First-principles data

Task: estimate the DFT (r2SCAN) result for tetragonal AlBeHgCuTe4 (space group I-4).
Answer: V/N 27.8 Å³ per atom

Q: What does DFT (r2SCAN) give for SrTa19Ru10 (space group P4/mmm)?
A: The V/N is 16.9 Å³ per atom.

Q: What does r²SCAN+rVV10 give for orthorhombic Ag (space group Amm2)?
A: The V/N is 18.8 Å³ per atom.
As measured, Ag (Fm-3m) has a volume of 17.06 Å³/atom (diffraction).

Task: estimate the DFT (r2SCAN) result for monoclinic Au6HfY (space group P21/m).
Answer: V/N 18.9 Å³ per atom